orthorhombic Nb₂WTiO₈ [Cmmm] was studied in DFT-r2SCAN, where its bulk modulus equals 260 GPa. tetragonal PbCd₄S₅ [I4/mmm] was studied in N12, where its density of electronic states g(E) within roughly 0.2 eV on either side of the Fermi level equals 0.066 states/eV per atom. Within DFT-PBEsol, cubic Lu₃ScSb₄ [Pm3̄m] (+1.5% uniaxial strain along [111]) is found to have a uniaxial stress (tension positive) of 0.531 GPa. hexagonal CaMgOS [P6₃mc] was studied in DFT-PBEsol, where its elastic Debye temperature θD equals 471.9 K. Within DFT (LDA), tetragonal UAsTe [I4/mmm] is found to have a magnetic moment per atom of 0.56 μB per atom. Experiment gives it a saturation moment per atom of 0.43 μB (magnetization). hexagonal Ba₅Ga₅Cd [P6̄m2] was studied in DFT-PBEsol, where its cell volume per atom equals 30.5 Å^3/atom. Within PET-MAD-S 1.6+D3(BJ) (machine-learned potential), epsilon-InSe [P6̄m2] is found to have an enthalpy of formation of -0.67 eV/atom. Experimentally, InSe (phase not stated) has a formation enthalpy of -28 kcal/mol, or -0.607 eV/atom (298 K). Ni3Au2CuSn2 [Pm] (+2.4% uniaxial strain along [100]) was studied in DFT-PBEsol, where its cell volume per atom equals 14.8 Å^3/atom. tetragonal Co₅AlCu [I4mm] (+0.8% biaxial strain in the (001) plane) was studied in MACE-MPA-0 (machine-learned potential), where its cell volume per atom equals 11.4 Å^3/atom. monoclinic K₄Ag₃AuZr₂S₈ [C2] (+0.8% uniaxial strain along [001]) was studied in DFT-r2SCAN (remark: doubtful), where its orientationally averaged effective hole mass (harmonic average) equals 0.785 m_e. Within DFT (LDA), HfSnS2Te2 [P-3m1] is found to have a reflectivity at 589 nm of 24.55 %, a 589 nm refractive index of 2.604, a k (589 nm) of 0.904, a 193 nm refractive index of 1.769 and a k (193 nm) of 2.325. fct CoPt (+4.5% biaxial strain in the (001) plane) was studied in MACE-MPA-0 (machine-learned potential), where its E(ε) − E(0) equals 42.42 meV atom⁻¹ and its ⟨σ∥⟩ (tension positive) equals 10.21 GPa. Within HSE12s, CsHgNO3Cl2 [P63/mmc] (-0.5% biaxial strain in the (10-10) plane) is found to have a theoretical lowest direct band-gap energy E_dir of 5.268 eV. Experimentally, unstrained CsHgNO3Cl2 (P63/mmc) has a band gap of 3.1 eV. C4H16Cl6N2Pt [Immm] was studied in HSE06+D3(BJ) (remark: doubtful), where its orientationally averaged effective hole mass (harmonic average) equals 5.198 m_e. Within DFT (LDA), UFeAl [P-62m] is found to have a magnetic moment per atom of 0.00 μB per atom. monoclinic ReW₂S₆ [Cm] was studied in r2SCAN+D3(BJ), where its density equals 7.687 g/cm3, its average distance from each atom to its closest neighbor equals 2.392 angstrom, its lattice parameter along the a axis equals 12.38 angstrom, its length of lattice vector b equals 3.211 angstrom, its unit-cell parameter c equals 9.530 angstrom and its angle between the a and c axes of the conventional cell equals 121.7 °. tetragonal Na₂CoSnSe₄ [I4̄] was studied in DFT-r2SCAN, where its magnetic moment per atom equals 0.00 μB per atom. CaLaAuCu [F-43m] was studied in DFT-r2SCAN, where its density of electronic states g(E) within roughly 0.2 eV on either side of the Fermi level equals 0.677 states/eV per atom, its Fermi velocity averaged over the Fermi surface equals 4.850 10⁵ m/s, its VRH shear modulus G equals 23.30 GPa, its E_VRH equals 62.10 GPa, its c11 equals 91.88 GPa and its c12 equals 46.75 GPa. orthorhombic V₂Pd₃Au₃ [Fmmm] was studied in MACE-MPA-0 (machine-learned potential), where its enthalpy of formation equals -0.08 eV/atom. rhombohedral La₂FeNiO₆ [R3̄] was studied in PET-OMat-S (machine-learned potential), where its c44 equals 64.68 GPa, its ν (Hill average) equals 0.303, its polycrystalline longitudinal sound velocity equals 5.924 km/s, its polycrystalline shear wave velocity equals 3.151 km/s and its elastic Debye temperature θD equals 456.9 K. Within HSE12s, orthorhombic In₂Ga₂Te₃S [Cmcm] is found to have a theoretical band gap of 0.23 eV. Within DFT-r2SCAN, HfSi [P63/mmc] is found to have a density of electronic states g(E) within roughly 0.2 eV on either side of the Fermi level of 0.157 states/eV per atom, a Fermi velocity averaged over the Fermi surface of 4.777 10⁵ m/s, a VRH shear modulus G of 23.43 GPa, an E_VRH of 64.92 GPa, an E − E(Pnma) of 651.6 meV atom⁻¹ and a ν (Hill average) of 0.385. Within SevenNet-l3i5 (machine-learned potential), AuScO2 [R-3m] (on the lattice of AgScO2) is found to have a bulk modulus of 129 GPa. monoclinic Ba₂SnTe₃ [C2/c] (at 4.5 GPa) was studied in DFT-r2SCAN, where its cell volume per atom equals 36.6 Å^3/atom.